DFT results

[vdW-DF3-opt1] BaAg2Sn3 [P6/mmm]: volume per atom = 26.4 A^3/atom
[r2SCAN] Zr4AgGa [I422] (remark: without LO-TO splitting): maximum zone-center phonon frequency (no LO-TO splitting) = 257 cm⁻¹
[evGW0@r²SCAN] Ag2Ga2SeSTe2 [C2]: calculated band gap E_g = 1.45 eV
[r2SCAN] ZrMoSi2 [Pmm2]: N(E) within ~0.2 eV of E_F = 0.452 states/eV per atom, mean magnitude of the group velocity on the Fermi surface = 5.524 10⁵ m/s, isotropically averaged Drude plasma energy = 5.019 eV, directionally averaged resistivity–mean free path product = 12.59 10⁻¹⁶ Ω m²
[r2SCAN] InAl2PAs2 [Imm2], under an applied pressure of 1 GPa: distance from aluminum to the furthest atom in its first coordination sphere = 2.453 angstrom, volumetric change = -1.302 %
[r2SCAN] K3RbAu2P2 [Pm]: volumetric mass density = 4.733 g/cm3, ⟨d_NN⟩ = 2.872 angstrom, a = 6.146 angstrom, unit-cell edge length b = 6.257 angstrom, c = 6.258 angstrom, conventional unit-cell parameter β = 106.2 degrees
[PBEsol+SOC] LaMn2SbAs [Cmcm]: magnetic moment per atom = 0.78 μB/atom
[HSE06] BaZn3Al4 [P4/mmm]: calculated band gap E_g = 0.00 eV
[PBEsol] RbK4AuSb2 [R-3m]: softest optical mode frequency at q = 0 (negative if unstable) = 36.96 cm⁻¹
[LDA] Sn2Sc2Te5 [P-3m1]: softest optical mode frequency at q = 0 (negative if unstable) = 34.89 cm⁻¹
[GFN1-xTB (tight binding)] C3Si2 [I41/amd]: softest optical mode frequency at q = 0 (negative if unstable) = 55.13 cm⁻¹
[PBEsol] AlVO4 (aluminium orthovanadate) [F-43m]: softest optical mode frequency at q = 0 (negative if unstable) = 24.68 cm⁻¹, mean clamped-ion dielectric constant = 2.563, isotropically averaged refractive index n(λ → ∞) = 1.601, n_e − n_o = 0.000
[r2SCAN] Ba3SiSeS3O [R3m]: volume per atom = 28.9 A^3/atom
[HSE06] Pt2Au [Fd-3m] (remark: doubtful): N(E) within ~0.2 eV of E_F = 0.470 states/eV per atom
[PET-OMat-S (machine-learned potential)] Li2O (dilithium oxide) [Fm-3m]: volume per atom = 8.3 A^3/atom [experiment: volume = 8.26 Å³/atom (diffraction)]
[HSE06] Mg2Zn3O5 [Imm2]: calculated band gap E_g = 3.13 eV [experiment: Zn0.6Mg0.4O (alloy, wurtzite, P63mc): optical gap = 4.35 eV (film, 298 K, approximate, excitonic absorption edge, barrier layers, optical transmittance)]
[r2SCAN] GaPd2Cu [Fm-3m]: formation energy from the elements = -0.48 eV per atom
[PBEsol] MgCd2SbClI2 [Pm]: volume per atom = 36.8 A^3/atom
[PBEsol] SrGeN2O8 [C2/m] (remark: doubtful): directionally averaged hole effective mass (harmonic mean) = 2.010 m0
[SevenNet-l3i5 (machine-learned potential)] Zr6AgIn [Pm-3]: volume per atom = 22.2 A^3/atom
[PBEsol] LaAg3Si2 [Cmmm]: speed of sound (longitudinal, polycrystalline) = 4.517 km s⁻¹, shear sound speed (polycrystalline) = 2.287 km s⁻¹, Debye characteristic temperature from elastic data = 287.1 K
[HSE06] NaIrSeS [Cm]: volume per atom = 19.1 A^3/atom
[HSE06] Mg4SnSSe4 [R3m]: formation energy from the elements = -1.19 eV per atom
[r2SCAN] LuCoSi [P4/nmm]: a = 3.846 angstrom, c = 6.574 angstrom, volumetric mass density = 8.949 g/cm3, ⟨d_NN⟩ = 2.492 angstrom, mean separation ⟨d⟩ between lutetium and its 8 closest neighbors = 2.846 angstrom